Computed values

WC predicts that LaAg intermetallic (space group No. 221) has a mean atomic volume of 26.4 Å³/atom. In experiments on it, the volume is 26.58 Å³/atom (diffraction).
PW91 gives V3Co (space group Pm-3n) a mean atomic volume of 12.6 Å³/atom.
LDA gives AlBP2 (space group No. 115) (-0.75% (110) biaxial strain) a mean atomic volume of 15.2 Å³/atom.
LDA gives InP (indium phosphide) a mean atomic volume of 24.6 Å³/atom. Experimentally, it has a volume of 25.41 Å³/atom (diffraction).